DFT results

Calculations on In2AsSb (R-3m) (+2% biaxial strain in the (10-10) plane, other dimensions held) with DFT-PBE yield a near-Fermi-level density of states (DOS, window half-width ≈ 0.2 eV) of 0.563 states/eV per atom, a strain energy E_s of 7.537 meV atom⁻¹ and a ⟨σ_∥⟩ (tension positive) of 2.159 GPa.
Calculations on Ce2TiO6 (P-3m1) with DFT-PBE yield an effective mass of electrons of 3.70 m₀.
With DFT-r2SCAN, we obtain for GaScN2 (Cm) a hole conductivity effective mass (directional harmonic mean) of 1.711 m₀.
Calculations on tungsten disulfide (P6_3/mmc, No. 194) (biaxially strained by -3% in the (0001) plane) with DFT (LDA) yield a strain energy E_s of 33.02 meV atom⁻¹ and a ⟨σ_∥⟩ (tension positive) of -10.65 GPa.
With DFT-PBE, we obtain for Na2InPb (F-43m, No. 216) a computed band gap of 0.00 eV.
With DFT-PBE, we obtain for AuCu3-type ScIn3 (Pm-3m) (remark: doubtful) a ⟨v_F⟩ of 6.092 10⁵ m/s.
Calculations on K2MgO2 (Immm, No. 71) with DFT-PBEsol (remark: doubtful) yield a static dielectric constant of 7.6.
Calculations on stannite Cu2HgSnSe4 (I-42m) with DFT-PBEsol yield a melting point of 704.4 K. Measurements on it find a melting point of 712 °C (congruent).
Calculations on MoZr2N3 (P-3m1) with PET-MAD-S 1.6 (machine-learned potential) yield a stiffness matrix element C44 of 164.0 GPa, a Poisson's ratio (Voigt–Reuss–Hill average) of 0.336, an aggregate compressional wave velocity V_P of 6.754 km/s, a speed of sound (shear waves, polycrystal) of 3.357 km/s and a Debye temperature from elastic constants of 497.5 K.
Calculations on NiAl2 (I4/mmm, No. 139) (biaxially strained by -0.5% in the (001) plane) with DFT-PBEsol yield a near-Fermi-level density of states (DOS, window half-width ≈ 0.2 eV) of 0.271 states/eV per atom, a ⟨v_F⟩ of 7.798 10⁵ m/s, a strain energy E_s of 0.303 meV atom⁻¹ and a ⟨σ_∥⟩ (tension positive) of -0.490 GPa.
With DFT-PBEsol, we obtain for IrCu (Pm-3m, No. 221) a mass per unit volume of 16.70 g/cm3, a mean nearest-neighbor separation of 2.547 Å, a length of lattice vector a of 2.941 Å and a d_min(Ir–any atom) of 2.547 Å.
Calculations on GeBi2Se2Te2 (I-4m2, No. 119) with PET-MAD-S 1.6 (machine-learned potential) yield a cell volume per atom of 31.3 Å^3/atom.
With DFT-PBEsol, we obtain for a sheet of Ti2N2FBr (+1% biaxial strain in its plane) (remark: doubtful) a conduction band minimum below the vacuum level of 6.05 eV.
With PBE+U, we obtain for Eu2MgWO6 (Fm-3m, No. 225) a length of lattice vector a of 8.017 Å.
With DFT-PBE, we obtain for fcc gold a mass per unit volume of 17.98 g/cm3, a mean nearest-neighbor separation of 2.952 Å, a length of lattice vector a of 4.174 Å and an average of the 12 shortest interatomic distances from the Au site of 2.952 Å. When it is measured, the density is 19.3 g/cm³ (pure) and a = 4.07 Å (face-centered cubic, 293 K, printed as angstrom, possibly old kX scale).
Calculations on Pb5Se2Te3 (C2/m, No. 12) ((001) plane strained biaxially by +1%, remaining dimensions unchanged) with DFT (LDA) yield a strain energy E_s of 2.414 meV atom⁻¹ and a ⟨σ_∥⟩ (tension positive) of 1.255 GPa.
With DFT-PBEsol, we obtain for GeSi4C (P3m1) a cell volume per atom of 17.3 Å^3/atom.
With MACE-MPA-0 (machine-learned potential), we obtain for RuNb3O8 (Immm, No. 71) a B_0 of 223 GPa.
With DFT-PBE, we obtain for HfSiO4 (Cmmm) (+2.4% biaxial strain in the (001) plane) a longest Hf bond length in the first coordination shell of 2.179 Å and a lattice strain Δd/d_0 of the (001) planes of -1.404 %.
With DFT-PBEsol, we obtain for sodium zinc fluoride (Pnma, No. 62) (biaxially strained by +1.5% in the (001) plane) a cell volume per atom of 11.9 Å^3/atom. In the lab, unstrained NaZnF3 (Pnma) shows a volume of 11.72 Å³/atom (293 K, diffraction).
With PET-OMat-S (machine-learned potential), we obtain for IrRh2Co3 (Cm, No. 8) (under +4.5% shear between [010] and [001]) a strain energy E_s of 8.570 meV atom⁻¹ and a shear stress of 4.789 GPa.
With MACE-MPA-0 (machine-learned potential), we obtain for NaBiSe2 (R3m) an E_f of -0.58 eV atom⁻¹.
Calculations on Ta2Nb2WC5 (R-3m, No. 166) (biaxially strained by +2% in the (0001) plane) with DFT-r2SCAN yield a cell volume per atom of 11.4 Å^3/atom.
Calculations on Hf2ZrS5Se (P3m1) with MACE-MPA-0+D3(BJ) (machine-learned potential) yield a cell volume per atom of 22.2 Å^3/atom.